Calculated properties

crystal & space group & case & theory & remark & result & experiment \\
\hline
Mg1 S1 Se1 Sn1 & - & two-dimensional (2D) nanosheet, +1.5% biaxial strain in its plane & WC & doubtful & EA 4.45 eV & - \\
Ba3 O6 Pd2 Sr1 & C2 & - & MACE-MPA-0 (machine-learned potential) & - & lowest optical phonon frequency at Γ (imaginary shown as negative) 37.75 cm-1 & - \\
Ge2 Ni1 Ru1 Sm1 & I-4m2 & at 4.5 GPa & optB88-vdW+U+SOC & - & net spin moment 1.11 μB/atom & - \\
Cu3 V1 & P4/mmm & - & HSE & - & ΔHf 0.11 eV per atom & - \\
YPd2Al & P63/mmc & - & r2SCAN-L & - & mean atomic volume 18.8 Å³ per atom & - \\
N1 S2 & Im-3 & - & rev-vdW-DF2 & - & calculated energy gap 0.19 eV & - \\
Ca1 Ga3 Li1 & I-4m2 & -4.5% uniaxial strain along [100] & HSE & - & calculated energy gap 0.00 eV & - \\
Na2AlScTe4 & P2/m & - & r²SCAN & - & mean atomic volume 28.2 Å³ per atom & - \\
cadmium sulfide (CdS) & R3m & +1.5% uniaxial strain along [1-100] & r²SCAN & - & mean atomic volume 25.6 Å³ per atom & unstrained CdS (F-43m): volume = 24.81 Å³/atom (diffraction) \\
Cs1 Se2 Ti1 & C2/c & - & LAK & - & net spin moment 0.25 μB/atom & - \\
As1 Cs1 Na2 & Fm-3m & - & LDA & - & lowest optical phonon frequency at Γ (imaginary shown as negative) 64.91 cm-1 & - \\
Bi1 Ta5 & Cmmm & - & GGA-PBEsol & - & mean atomic volume 18.6 Å³ per atom & - \\
Mg1 Sc2 Zr1 & P4/mmm & - & optB88-vdW & - & DOS near EF (about ±0.2 eV) 1.201 states/eV per atom; ⟨vF⟩ 2.176 10⁵ m/s & - \\
Al6 Ba4 O12 Te1 & I-43m & - & GGA-PBEsol & - & ΔHf -2.99 eV per atom & - \\
Ag2 Al1 Ga1 Se6 Zn2 & P1 & -3% uniaxial strain along [010] & HSE & - & unit-cell edge length a 7.129 Å; b 6.886 Å; lattice constant c 7.238 Å; calculated density 5.258 g/cc; ⟨dNN⟩ 2.432 Å; shortest Ag–neighbor distance in the first coordination shell 2.638 Å & - \\
S4 Sc1 Y3 & Pm-3m & - & GGA-PBEsol & - & ΔHf -2.11 eV per atom & - \\
Hf2 Mo1 & C2/m & - & LDA & doubtful: it includes the strain energy of another functional's geometry & ΔHf -0.08 eV per atom & - \\
I1 N3 Pb1 & P2_1/m & - & GW (G0W0@r2SCAN) & - & strong optical absorption onset E_onset at 10 μm⁻¹ 3.722 eV; reflectance R at λ = 589 nm 18.75 %; refractive index at 589 nm 2.528; 589 nm extinction coefficient 0.000; refractive index at 193 nm 1.453; 193 nm extinction coefficient 2.015 & - \\
Bi4 Pb4 Se5 Te5 & Pm & - & r2SCAN+rVV10 & - & unit-cell edge length a 7.536 Å; b 4.357 Å; lattice constant c 17.42 Å; calculated density 7.833 g/cc; ⟨dNN⟩ 3.020 Å; angle between the a and c axes of the conventional cell 90.22 ° & - \\
Ba3Sr2Nb4O15 & P3m1 & - & DD-PBE0 & - & calculated energy gap 4.49 eV & - \\
Cr1 Ga1 & Pm-3m & - & PBEsol+SOC & - & DOS near EF (about ±0.4 eV) 0.925 states/eV per atom; highest spin moment of any atom 2.897 μB; maximum absolute site-resolved orbital moment m_orb 0.008 μB & - \\
C4 Co1 N4 Se4 Zn1 & I-4 & - & GGA-PBEsol & - & ΔHf 0.30 eV per atom & - \\
Ge1 Hf2 O8 Si1 & Cmmm & - & evGW0@PBEsol & - & calculated energy gap 3.77 eV & - \\
Ca1 Cu1 Pd1 & Imma & - & GGA-PBEsol & - & mean atomic volume 17.3 Å³ per atom & - \\